Simulation summary

Task: estimate the optB88-vdW result for a 2D form of rhombohedral InSbTe3 (R3m, #160) (1 ML).
Answer: calculated band gap Eg 0.3 eV

Q: What does SevenNet-l3i5+D3(BJ) (machine-learned potential) give for rhombohedral Zr2N2ClBr (R3m, #160)?
A: The incompressibility is 55 GPa.

Q: What does DFT (PBE) give for a 2D form of HfZrN2Cl2 (remark: doubtful)?
A: The ionization potential is 6.7 eV.

Q: What does rSCAN give for wurtzite AlP?
A: The calculated largest eigenvalue gap in the neighborhood of the Fermi level is 2.287 eV and the calculated HOMO-LUMO gap is 2.287 eV.
In experiments on AlP (F-43m), the band gap is 2.4 eV (300 K).

Q: What does DFT (PBEsol) give for K3RbNa4Te4 (P-43m) (remark: doubtful)?
A: The harmonic average of the effective mass of holes over crystal directions is 8.001 m_e and the largest normal-mode wavenumber at the simulation cell's Brillouin-zone center is 160.6 cm^-1.

Q: What does PBE+D3(BJ) give for V substituting for Ta in TaWS2Se2 (P3m1) (1 in 4)?
A: The a is 3.273 Å, the unit cell dimension c is 12.36 Å, the ⟨d⟩ from the doped site to its 6 NNs is 2.452 Å and the volumetric strain based on volume per atom is -1.245 %.

Task: estimate the SevenNet-l3i5 (machine-learned potential) result for a (001)-oriented Si surface (13.7 Å film with H-terminated surfaces).
Answer: E_surf with the bulk solid and H2 molecules as reference states 0.470 J m-2

Q: What does DFT (PBE) give for Pb substituting for Ga in ScInGa2O6 (P-3m1) (1 in 6)?
A: The calculated largest eigenvalue gap in the neighborhood of the Fermi level is 1.012 eV and the calculated HOMO-LUMO gap is 0.000 eV.

Task: estimate the GLLB-SC result for rhombohedral GeSiO3 (R-3, #148).
Answer: harmonic average of the effective mass of holes over crystal directions 0.633 m_e

Task: estimate the DFT (r2SCAN) result for the (11-20) surface of CdHgSSe (R3m) (6.5 Å film).
Answer: E_surf 0.3 J m-2

Task: estimate the PBE0@PBE result for a (100)-oriented orthorhombic BaHfTe3 surface (Pnma, #62) (4.0 Å thin film).
Answer: calculated band gap Eg 1.9 eV

Q: What does DFT (PBEsol) give for orthorhombic AgCu5Sn2 (Amm2, #38)?
A: The a is 4.317 Å, the cell parameter along the b axis is 5.633 Å and the unit cell dimension c is 9.625 Å.

Task: estimate the EAM (force field) result for rhombohedral MgAg (R-3m, #166) (remark: doubtful: it relaxed to a cell whose proportions differ from the given one's by over 8%).
Answer: atomic volume 19 Å3/atom
As measured, MgAg (Pm-3m) has a volume of 18.16 Å³/atom (diffraction).

Q: What does PBEsol+D3(BJ) give for a (001) film of AgCuSn (about 13 Å thick)?
A: The calculated band gap Eg is 0.0 eV.

Q: What does DFT (PBEsol) give for a (11-20)-oriented trigonal MgCdAsCl surface (P3m1, #156) (6.6 Å thin film)?
A: The E_surf is 0.3 J m-2.

Task: estimate the DFT (LDA) result for ZrTiGe2Si2 (F222).
Answer: electronic density of states near the Fermi level (within about 0.2 eV) 0.354 states/eV per atom

Q: What does DFT (PBE) give for a (110)-oriented cubic Co2FeAl surface (Fm-3m, #225) (4.0 Å thin film)?
A: The net magnetization is 1.2 μB/atom.

Q: What does PW91 give for a neutral titanium-on-tantalum antisite defect (site 1 of 2) in orthorhombic Ta3TiC4 (Pmmm, #47) (32-site supercell) (remark: doubtful)?
A: The electronic density of states near the Fermi level (within about 0.4 eV) is 0.318 states/eV per atom.

Q: What does DFT (PBEsol) give for a (10-10)-oriented rhombohedral TiNbC2 surface (R-3m, #166) (4.5 Å thin film)?
A: The workfunction is 4.2 eV.

Q: What does DFT (PBE) give for the (11-20) surface of Cd2ZnSTe2 (P3m1) (8.6 Å film) (remark: doubtful: it includes the strain energy of another functional's geometry)?
A: The E_surf is 0.2 J m-2.

Q: What does PET-MAD-S 1.6 (machine-learned potential) give for a neutral tantalum monovacancy in trigonal TaMoSSe3 (P3m1, #156) (24-atom supercell, referenced to the pure elements) (remark: doubtful: it includes the strain energy of another functional's geometry)?
A: The defect formation energy is 4.1 eV.

Q: What does PBE+D2 give for Pd?
A: The electronic density of states near the Fermi level (within about 0.2 eV) is 2.123 states/eV per atom and the average electron speed at the Fermi level is 2.930 10⁵ m/s.

Task: estimate the DFT (PBEsol) result for the neutral cadmium self-interstitial in rhombohedral ordered Cd0.5Zn0.5S (R3m, #160) (28-site supercell).
Answer: maximum displacement of a host atom from its unrelaxed position 2.841 Å

Q: What does PW91 give for a (010)-oriented orthorhombic IrCuGe2 surface (Pnnm, #58) (6.6 Å thin film)?
A: The electronic density of states near the Fermi level (within about 0.2 eV) is 0.582 states/eV per atom.

Task: estimate the DFT (PBE) result for Zn substituting for Al in GaAlNP (R3m) (1 in 7).
Answer: substitution energy 1.6 eV

Q: What does PET-MAD-S 1.6 (machine-learned potential) give for substitutional gallium on the silicon site (site 1 of 5) in tetragonal ordered Sn0.0625Ge0.0625Si0.875 (P-42m, #111) (1 in every 28 substituted)?
A: The substitution energy is 0.1 eV.

Task: estimate the DFT (PBE) result for karelianite (V2O3).
Answer: largest on-site spin moment 1.236 μB
In experiments on it, the ordered moment is 1.2 μB (for V).

Q: What does TPSS give for Ag6AsPO8 (P23) (remark: doubtful: it includes the strain energy of another functional's geometry)?
A: The E_mix (ref. Ag3PO4 and Ag3AsO4, both P-43n) is 3.057 meV atom⁻¹.

Task: estimate the PW91 result for a 2D form of monoclinic Hf2SnS6 (C2/m, #12) (thickness of 2 layers).
Answer: electron effective mass m* 0.44 m_e

Q: What does DFT (r2SCAN) give for a 2D form of InSb3Se3Te3 (remark: doubtful)?
A: The conduction band minimum below the vacuum level is 4.8 eV.

Task: estimate the DFT (PBE) result for a 2D form of rhombohedral GeSb2Se2Te2 (R3m, #160) (thickness of 2 layers) (remark: doubtful).
Answer: ionization potential 4.3 eV

Task: estimate the optB88-vdW result for the (010) surface of Sc3InN4 (C2/m) (8.1 Å film).
Answer: calculated minimum vertical band gap 0.397 eV